Q: What does DFT (r2SCAN) give for In4AsP3 (Cm)?
A: The crystallographic density Dx is 4.928 g/cm3, the mean NN distance is 2.568 Å, the unit-cell edge length a is 15.61 Å, the unit cell dimension b is 4.205 Å, the lattice parameter c is 7.279 Å and the conventional unit cell angle β is 117.8 °.

Task: estimate the DFT (r2SCAN) result for Hf3TaTi6Ir2 (R3m).
Answer: crystallographic density Dx 10.89 g/cm3, mean NN distance 2.713 Å, unit-cell edge length a 5.462 Å, lattice parameter c 24.56 Å, mean interatomic distance between tantalum and its 16 nearest neighbouring atoms 3.137 Å and mean interatomic distance between hafnium and its 16 nearest neighbouring atoms 3.156 Å

Q: What does r2SCAN+D3(BJ) give for Ti2PtS4Se2 (C2/m)?
A: The crystallographic density Dx is 5.269 g/cm3, the mean NN distance is 2.402 Å, the unit-cell edge length a is 12.87 Å, the unit cell dimension b is 3.521 Å, the lattice parameter c is 8.420 Å and the conventional unit cell angle β is 107.6 °.

Task: estimate the DFT (r2SCAN) result for Y4PSb3 (Cmmm).
Answer: crystallographic density Dx 5.551 g/cm3, mean NN distance 2.991 Å, unit-cell edge length a 8.632 Å, unit cell dimension b 12.17 Å, lattice parameter c 4.283 Å and average distance from the Y site to its 6 nearest neighbors 3.042 Å

Task: estimate the DFT (r2SCAN) result for Ti2NiAl3 (P3m1).
Answer: crystallographic density Dx 4.259 g/cm3, mean NN distance 2.637 Å, unit-cell edge length a 2.862 Å, lattice parameter c 12.94 Å and average distance from the Ni site to its 12 nearest neighbors 2.669 Å

Task: estimate the DFT (PBEsol) result for Sn3CdZn2O6 (P3m1).
Answer: crystallographic density Dx 6.182 g/cm3 and unit-cell edge length a 3.320 Å

Task: estimate the DFT (r2SCAN) result for Li6AsP (P-6m2).
Answer: crystallographic density Dx 2.018 g/cm3, mean NN distance 2.494 Å, unit-cell edge length a 4.281 Å, lattice parameter c 7.650 Å and average distance from the P site to its 11 nearest neighbors 2.646 Å

Q: What does hybrid DFT (HSE06) give for ZnSnF6 (zinc hexafluorostannate) (R-3)?
A: The crystallographic density Dx is 4.251 g/cm3, the mean NN distance is 1.977 Å, the unit-cell edge length a is 5.395 Å, the lattice parameter c is 13.86 Å and the average distance from the Zn site to its 4 nearest neighbors is 2.033 Å.
When ZnSnF6 (R-3) is measured, a = 5.216, c = 13.801 Å (powder).

Task: estimate the DFT (r2SCAN) result for half-Heusler MgCuSb (F-43m).
Answer: crystallographic density Dx 5.881 g/cm3, mean NN distance 2.679 Å, unit-cell edge length a 6.186 Å and average distance from the Mg site to its 4 nearest neighbors 2.679 Å
When it is measured, a = 6.15 Å.

Task: estimate the DFT (PBEsol) result for Sn4ZnSe5 (I4).
Answer: crystallographic density Dx 6.167 g/cm3, mean NN distance 2.718 Å, unit-cell edge length a 9.182 Å, lattice parameter c 5.972 Å and average distance from the Zn site to its 5 nearest neighbors 2.643 Å

Q: What does DFT (r2SCAN) give for Co3Sn2Ge2 (Immm)?
A: The crystallographic density Dx is 8.641 g/cm3, the mean NN distance is 2.474 Å, the unit-cell edge length a is 3.956 Å, the unit cell dimension b is 4.582 Å, the lattice parameter c is 11.86 Å and the average distance from the Sn site to its 12 nearest neighbors is 2.832 Å.

Q: What does hybrid DFT (HSE06) give for NaYO2 (R3m)?
A: The crystallographic density Dx is 4.190 g/cm3, the mean NN distance is 2.330 Å, the unit-cell edge length a is 3.371 Å, the lattice parameter c is 17.38 Å and the average distance from the Y site to its 6 nearest neighbors is 2.277 Å.

Task: estimate the DFT (r2SCAN) result for LiAgGa2Se3Te (P1).
Answer: crystallographic density Dx 5.026 g/cm3, mean NN distance 2.492 Å, unit-cell edge length a 5.988 Å, unit cell dimension b 6.124 Å, lattice parameter c 6.961 Å and average distance from the Ga site to its 4 nearest neighbors 2.473 Å

Task: estimate the DFT (r2SCAN) result for Cd2La3In (P4/mmm).
Answer: crystallographic density Dx 6.832 g/cm3, mean NN distance 3.403 Å, unit-cell edge length a 3.887 Å, lattice parameter c 12.17 Å and average distance from the Cd site to its 8 nearest neighbors 3.411 Å

Task: estimate the DFT (r2SCAN) result for ZnY3N (Pmmm).
Answer: crystallographic density Dx 5.297 g/cm3, mean NN distance 2.570 Å, unit-cell edge length a 3.485 Å, unit cell dimension b 4.683 Å, lattice parameter c 6.649 Å and average distance from the Zn site to its 12 nearest neighbors 3.368 Å

Q: What does DFT (r2SCAN) give for MgHg3SeTe3 (R3m)?
A: The crystallographic density Dx is 6.796 g/cm3, the mean NN distance is 2.771 Å, the unit-cell edge length a is 4.552 Å, the lattice parameter c is 44.44 Å and the average distance from the Hg site to its 4 nearest neighbors is 2.811 Å.